Computed values

* Ga5InP6 in Pmm2: GGA-PBEsol bulk modulus 81 GPa
* Lu4Ba3O9 in R3: r²SCAN volume 16.1 Å³ per atom [experiment: volume 16.24 Å³/atom (diffraction)]
* RhLiF4 in Cmmm, +2.4% uniaxial deformation along [010]: GGA-PBEsol volume 11.6 Å³ per atom
* SbFeO3 in Pm: GGA-PBEsol (remark: not the ground state) volume 13.4 Å³ per atom
* ZrAuGa in P63mc: PET-OMat-S (machine-learned potential) volume 18.9 Å³ per atom
* Cu2Sr in I41/amd: vdW-DF-C09 energy of formation -0.01 eV per atom
* Ga6AsSb5 in P3m1: r²SCAN energy of formation -0.25 eV per atom
* GaScF6 in Fm-3m: GGA-PBEsol Poisson's ratio (Hill average) 0.300, longitudinal speed of sound in a polycrystal 7.337 km/s, transverse speed of sound in a polycrystal 3.918 km/s, elastic Debye temperature 530.9 K
* RhMnTe in F-43m: HSE volume 19.4 Å³ per atom
* LiMoOsAl in F-43m, +2.4% biaxial strain in the (001) plane: MS0 density of states within about 0.2 eV of the Fermi level 0.103 states/eV per atom, energy relative to the unstrained cell 13.23 meV/atom, mean in-plane stress, positive in tension 6.426 GPa
* La3Fe6SiGe2 in C2/m: GGA-PBEsol (remark: doubtful: it relaxed to a cell whose proportions differ from the given one's by over 8%) energy of formation -0.32 eV per atom
* Al5Cu3 in Amm2: BEEF-vdW density of states within about 0.2 eV of the Fermi level 0.330 states/eV per atom